Ag2KPCl6 (space group R3), +3% (0001) biaxial strain by HSE06 -> V/N 32.3 Å³ per atom
Ca-Sc-Pt compound CaSc2Pt3 (space group P4/mmm), +3% uniaxial strain parallel to [001] by r2SCAN -> V/N 19.1 Å³ per atom
strontium lead oxide SrPbO3 (space group R-3c) by HISS -> V/N 14.3 Å³ per atom; vs expt.: SrPbO3 (Pnma): volume 14.54 Å³/atom (diffraction)
potassium niobium sulfide KNbS3 (space group Amm2) by PBEsol -> V/N 22.9 Å³ per atom
GaB4AsSb4 (space group R3m) by PBEsol -> V/N 18.8 Å³ per atom
magnesium zirconium sulfide MgZrS2 (space group P63/mmc) by PBEsol -> V/N 17.3 Å³ per atom
V6PdSn (space group P3) by PET-OMAD-S (machine-learned potential) -> V/N 14.0 Å³ per atom
manganese iridium oxide MnIr3O8 (space group R-3m), +2% uniaxial strain parallel to [11-20] by rev-vdW-DF2 -> V/N 11.7 Å³ per atom
iridium fluoride IrF4 (space group Fdd2), +1% (100) biaxial strain by r2SCAN -> V/N 12.9 Å³ per atom
NiAgAl4 (space group P4/mmm) by PBEsol -> V/N 16.6 Å³ per atom
rock-salt YS (space group Fm-3m) by vdW-DF3-opt1 -> V/N 20.6 Å³ per atom; vs expt.: volume 20.65 Å³/atom (diffraction)
chalcopyrite-type SnZnSb2, -1% (110) biaxial strain by MACE-MPA-0 (machine-learned potential) -> V/N 31.8 Å³ per atom
Al4GaBP6 (space group Cm), +3% uniaxial strain parallel to [010] by MACE-MPA-0 (machine-learned potential) -> V/N 19.6 Å³ per atom
scandium titanium nitride Sc2Ti6N (space group Fm-3m), +1.5% uniaxial strain parallel to [001] by r2SCAN -> V/N 16.9 Å³ per atom
UCu2As2 (space group P-3m1) by MS-B86bl -> V/N 18.2 Å³ per atom
Ti4CN3 (space group Cmmm) by GFN1-xTB (tight binding) -> V/N 9.4 Å³ per atom
chromium gallium fluoride CrGaF6 (space group R-3) by PBEsol -> V/N 11.7 Å³ per atom
strontium tantalum platinum silicide Sr2TaPt4Si3 (space group P-4m2) by HSE06 -> V/N 18.9 Å³ per atom
scheelite-type LuVO4 (space group I41/a), +2% uniaxial strain along [110] by PBEsol -> V/N 11.3 Å³ per atom; vs expt.: unstrained LuVO4 (I41/amd): volume 12.80 Å³/atom (298 K, diffraction)
RaFe2Bi2 (space group I4/mmm) by PBEsol -> V/N 25.4 Å³ per atom
Mn-Zn-Ga compound Mn2Zn5Ga (space group Pbam) by HSE06 -> V/N 15.1 Å³ per atom
Pd-Ga compound Pd3Ga (space group P63/mmc) by HISS -> V/N 14.7 Å³ per atom
TaWV2C4 (space group C2/m) by HSE06 -> V/N 9.7 Å³ per atom
copper platinum oxide CuPtO3 (space group Cmmm) by MACE-MPA-0 (machine-learned potential) -> V/N 11.1 Å³ per atom